{"formula": "Sr10Ge3Si3", "sg": "F222", "case": "+1.5% biaxial strain in the (100) plane", "xc": "PET-OMAD-S (machine-learned potential)", "E_strain [meV atom⁻¹]": 3.073, "⟨σ∥⟩ (tension positive) [GPa]": 1.048}
{"formula": "Ta3PtSi4", "sg": "Pm", "xc": "DFT (LDA)", "density of electronic states g(E) within roughly 0.2 eV on either side of the Fermi level [states/eV per atom]": 0.503}
{"formula": "CuSbOS", "sg": "R3m", "case": "2 GPa", "xc": "DFT-PBE", "remark": "without LO-TO splitting", "top zone-centre optical mode [cm⁻¹]": 311}
{"formula": "ordered Nb0.75Ta0.25Co3", "sg": "P4/mmm", "xc": "DFT-PBE", "ρ [g cm⁻³]": 10.12, "average nearest-neighbor distance [angstrom]": 2.566, "length of lattice vector a [angstrom]": 7.263, "c [angstrom]": 3.629, "average distance from the Ta site to its 12 nearest neighbors [angstrom]": 2.569}
{"formula": "Ba3ZrHf2O9", "sg": "P4/mmm", "case": "+1% biaxial strain in (001), no Poisson relaxation", "xc": "DFT-PBEsol", "me* [m_0]": 0.52}
{"formula": "ordered Ta0.5Nb0.5N", "sg": "Imm2", "xc": "SCAN", "volume per atom [A^3/atom]": 11}
{"formula": "Ta2NbVO10", "sg": "Pm", "case": "+3% [100] uniaxial strain", "xc": "DFT-PBE", "calculated direct band gap [eV]": 1.609}
{"formula": "BiSbTe3", "case": "nanosheet, in-plane strain: +1.6%, biaxial", "xc": "DFT-PBEsol", "ionization potential [eV]": 5.2}
{"formula": "TiAlAs", "sg": "Fdd2", "case": "+3.6% biaxial strain in the (001) plane", "xc": "DFT-r2SCAN", "volume per atom [A^3/atom]": 17}
{"formula": "TaWC2", "sg": "P4/mmm", "case": "+2.4% biaxial strain in (001), no Poisson relaxation", "xc": "DFT-PBEsol", "density of electronic states g(E) within roughly 0.2 eV on either side of the Fermi level [states/eV per atom]": 0.411, "average Fermi velocity [10⁵ m/s]": 8.262, "⟨σ∥⟩ (tension positive) [GPa]": 19.76}
{"formula": "Sc4InN5", "sg": "R-3m", "case": "+1% biaxial strain in the (0001) plane", "xc": "DFT (LDA)", "directionally averaged hole effective mass (harmonic mean) [m_0]": 0.516, "E_strain [meV atom⁻¹]": 3.229, "⟨σ∥⟩ (tension positive) [GPa]": 4.805}
{"formula": "ordered In0.4Ga0.6As", "sg": "Imm2", "case": "biaxially strained by -1.6% in the (001) plane", "xc": "DFT-r2SCAN", "E_strain [meV atom⁻¹]": 4.239, "⟨σ∥⟩ (tension positive) [GPa]": -1.717}
{"formula": "ordered W0.25Mo0.75S0.75Te1.25", "sg": "Pm", "case": "biaxially strained by +1.6% in the (001) plane", "xc": "rev-vdW-DF2", "directionally averaged hole effective mass (harmonic mean) [m_0]": 1.436, "E_strain [meV atom⁻¹]": 6.163, "⟨σ∥⟩ (tension positive) [GPa]": 2.722}
{"formula": "ordered Al0.75Ga0.25P0.5As0.5", "sg": "Fmm2", "xc": "r2SCAN+rVV10", "calculated direct band gap [eV]": 1.790}
{"formula": "PbIn2S2Te2", "sg": "R3m", "xc": "r2SCAN+rVV10", "remark": "doubtful: it includes the strain energy of another functional's geometry", "E_form [eV per atom]": -0.2}
{"formula": "ordered Sr0.5Ca0.5Zr0.5Ti0.5O3", "sg": "P4/n", "case": "+1.2% [110] uniaxial strain", "xc": "rigid-ion Morse (force field)", "E_strain [meV atom⁻¹]": 1.206, "uniaxial stress (tension positive) [GPa]": 2.510}
{"formula": "V2SeTe3", "sg": "P-3m1", "xc": "PBE+D3(BJ)", "density of electronic states g(E) within roughly 0.4 eV on either side of the Fermi level [states/eV per atom]": 0.576, "spin polarisation in the vicinity of the Fermi level [%]": -20.87, "highest spin moment of any atom [μ_B]": 0.798}
{"formula": "CuGaSTe", "sg": "R3m", "case": "-2% [0001] uniaxial strain", "xc": "DFT-PBEsol", "remark": "doubtful", "shortest S–X distance (X in the first shell) [angstrom]": 2.201}
{"formula": "HgMg2SeTe2", "sg": "P3m1", "case": "+2.4% biaxial strain in (0001), no Poisson relaxation", "xc": "DFT-PBEsol", "remark": "without LO-TO splitting", "top zone-centre optical mode [cm⁻¹]": 273}
{"formula": "Si5C3Ge2", "sg": "R3m", "xc": "DFT (LDA)", "density of electronic states g(E) within roughly 0.2 eV on either side of the Fermi level [states/eV per atom]": 0.231}
{"formula": "Cd2HgZnS4", "sg": "P3m1", "case": "-3% uniaxial strain along [11-20], other dimensions held", "xc": "SevenNet-l3i5 (machine-learned potential)", "E_strain [meV atom⁻¹]": 5.332, "uniaxial stress (tension positive) [GPa]": -2.329}
{"formula": "La3ScO6", "sg": "Cm", "xc": "DFT-r2SCAN", "average distance from the Sc site to its 7 nearest neighbors [angstrom]": 2.517}
{"formula": "8H-silicon carbide", "sg": "P6_3mc", "case": "biaxially strained by +1.6% in the (0001) plane", "xc": "DFT-PBE", "volume per atom [A^3/atom]": 11, "experimental value": "unstrained SiC (8-layer polytype, P63mc): volume 10.34 Å³/atom (diffraction)"}
{"formula": "ordered Hf0.75Zr0.25O2", "sg": "P-42m", "case": "uniaxially strained by -3% along [001], zero transverse strain", "xc": "DFT (LDA)", "me* [m_0]": 0.75}
{"formula": "BAs", "sg": "P63/mmc", "xc": "GFN1-xTB (tight binding)", "wavenumber of the lowest-lying optical phonon at the Brillouin zone centre (negative if imaginary) [cm⁻¹]": -205.1}
{"formula": "ordered Ta0.5Nb0.5Bi", "sg": "Cm", "xc": "PW91", "remark": "doubtful: it includes the strain energy of another functional's geometry", "E_form [eV per atom]": 0.4}
{"formula": "ordered Ta0.5Nb0.5C", "sg": "R-3m", "case": "-2.25% [1-100] uniaxial strain", "xc": "PET-OMAD-S (machine-learned potential)", "E_strain [meV atom⁻¹]": 5.619, "uniaxial stress (tension positive) [GPa]": -7.307}
{"formula": "cubic strontium fluoride", "xc": "PBEsol+D3(BJ)", "calculated direct band gap [eV]": 7.186}
{"formula": "selenium", "sg": "Pbam", "xc": "DFT (LDA)", "density of electronic states g(E) within roughly 0.2 eV on either side of the Fermi level [states/eV per atom]": 0.479}
{"formula": "ordered Al0.75Ga0.25N", "sg": "Pm-3m", "xc": "HSE06@PBE", "calculated bandgap energy [eV]": 3.2, "experimental value": "Al0.75Ga0.25N (alloy, wurtzite, P63mc): band gap 5.25 eV (film, 300 K, deep-UV photoluminescence)"}
{"formula": "VSn2", "sg": "P6_422", "case": "+3.6% [0001] uniaxial strain", "xc": "PET-OMat-S (machine-learned potential)", "E_strain [meV atom⁻¹]": 9.883, "uniaxial stress (tension positive) [GPa]": 4.485}
{"formula": "wurtzite GaN", "sg": "P63mc", "case": "+3% biaxial strain in the (0001) plane", "xc": "DFT-PBEsol", "remark": "without LO-TO splitting", "top zone-centre optical mode [cm⁻¹]": 655, "experimental value": "unstrained GaN (P63mc): highest zone-centre phonon 692 cm⁻¹ (300 K, inelastic x-ray scattering)"}